aluminate sodalite Sr4Al6O12S: theory against experiment

### Lattice constant a
| source | value | notes |
|---|---|---|
| r2SCAN | 9.273 Å | calculated |
| measured | 9.257 Å | - |
| measured | 9.257 Å | powder X-ray diffraction |